- CdSe (P42/mnm): r2SCAN+D3(BJ)-ATM+SOC calculated direct gap E_g,dir 1.097 eV [measured: CdSe (P63mc): band gap 1.8 eV (0 K)]
- ilmenite NiTiO3 (R-3), -0.5% uniaxial strain along [0001]: SCAN+rVV10 (remark: not the ground state) net spin moment 0.40 μ_B/atom [measured: unstrained NiTiO3 (R-3): saturation moment per atom 0.446 μB (in a saturating field, 1.5 K, pulsed-field magnetisation)]